First-principles data

| crystal | space group | case | theory | volume [Å³ per atom] | experimental value |
|---|---|---|---|---|---|
| InTe | R3m | - | PBE+D3(BJ) | 35.2 | InTe (Fm-3m): volume 29.22 Å³/atom (diffraction) |
| GeSi5N8 | I-4 | +1.5% isotropic strain within the (100) plane | DFT (PBEsol) | 10.0 | - |